Ag2HgGeTe4 (I-4) | HISS | computed energy gap: 0.95 eV
hexagonal InN, -1.6% uniaxial deformation along [11-20] | DFT (r2SCAN) | computed energy gap: 0.00 eV; vs measured: unstrained InN (P63mc): band gap 0.7 eV (approximate)
Sr3Sc2O5Te (P4/mmm) | DFT (PBEsol) (remark: doubtful) | harmonic average of the effective mass of holes over crystal directions: 0.636 m_e
GaAl2As3 (C222), in the unit cell of GaAl2P3 | DFT (r2SCAN) | mean nearest-neighbour (NN) spacing: 2.366 Å | average nearest-neighbor distance at the 4-coordinate As site: 2.367 Å
LaTi2Rh2 (Fmmm) | DFT (PBEsol) (remark: doubtful: it relaxed to a cell whose proportions differ from the given one's by over 8%) | near-Fermi-level density of states (DOS, window half-width ≈ 0.4 eV): 0.896 states/eV per atom
AgZn2AlTe4 (I-42m), 1.5 GPa | hybrid DFT (HSE06) | lowest zone-center optical phonon frequency (negative if imaginary): 42.10 cm^-1
GdTeSe2O (P4/nmm), on the lattice of LaTeSe2O | DFT (PBEsol) | lowest zone-center optical phonon frequency (negative if imaginary): 31.75 cm^-1
ordered In0.4Ga0.6As0.4Sb0.6 (R3m), biaxially strained by +1% in the (10-10) plane, cell otherwise fixed | DFT (r2SCAN) | mean nearest-neighbour (NN) spacing: 2.618 Å | d_min(Sb–first shell): 2.663 Å | largest Sb–ligand distance in the first coordination shell: 2.859 Å
Au3PtGa4 (P4/mmm) | r²SCAN+SOC | computed energy gap: 0.00 eV
Ga4AlP2Bi2Sb (Cm) | PET-MAD-S 1.6 (machine-learned potential) | atomic volume: 26.2 Å^3/atom
Zr2Al (I4/mcm), in the unit cell of Zr2Si | DFT (r2SCAN) | room-temperature resistivity: 37.8 μΩ-cm; vs measured: unstrained Zr2Al (phase not stated): resistivity 80 μΩ cm (293 K)
La2Pd2Ge (Immm) | MACE-MPA-0 (machine-learned potential) | modulus of rigidity (Hill average): 19.33 GPa | isotropic Young's modulus in the Voigt–Reuss–Hill (VRH) scheme: 53.04 GPa | Poisson's ratio from the Hill-averaged bulk and shear moduli: 0.372 | aggregate compressional wave velocity VP: 3.431 km/s | S-wave velocity of the polycrystalline material: 1.548 km/s | Debye temperature (elastic): 182.3 K
anhydrite (CaSO4) (Cmcm), -1.6% uniaxial deformation along [100] | PET-OMat-S (machine-learned potential) | total energy per atom referenced to zero strain: 1.151 meV per atom | uniaxial stress (tension positive): -1.789 GPa
Rb2HfBr4I2 (C2/m) | hybrid DFT (HSE06) | computed energy gap: 3.97 eV
ordered MgSe0.5Te0.5 (I-42d) | HSE06+BSE | 589 nm refractive index with excitonic contributions included: 2.571
ordered YSc0.5Ga0.5N2 (R3m) | DFT (PBEsol) | computed direct gap Eg,dir: 1.300 eV
ZrGeO4 (Cmmm) | rSCAN | atomic volume: 11.1 Å^3/atom; vs measured: ZrGeO4 (I41/a): volume 10.41 Å³/atom (diffraction)
ZB GaAs, +3.6% uniaxial deformation along [111] | PET-OMat-S+D3(BJ) (machine-learned potential) | total energy per atom referenced to zero strain: 11.12 meV per atom | uniaxial stress (tension positive): 4.288 GPa
HgI2Cl (P1) | DFT (LDA) (remark: doubtful: it includes the strain energy of another functional's geometry) | formation enthalpy: -0.57 eV atom⁻¹
NiAlAs (F-43m) | DFT (r2SCAN) | formation enthalpy: -0.46 eV atom⁻¹
InAlPSb (R3m), +1.2% uniaxial strain along [1-100] | MACE-MPA-0 (machine-learned potential) | total energy per atom referenced to zero strain: 0.735 meV per atom | uniaxial stress (tension positive): 0.714 GPa
YPdAl2 (Cmcm) | vdW-DF-cx | near-Fermi-level density of states (DOS, window half-width ≈ 0.2 eV): 0.473 states/eV per atom
B12AsP (R3m) | MVS (remark: doubtful) | harmonic average of the effective mass of holes over crystal directions: 0.630 m_e
LaLu4AgS8 (R3m) | DFT (PBEsol) | Debye temperature (elastic): 208.8 K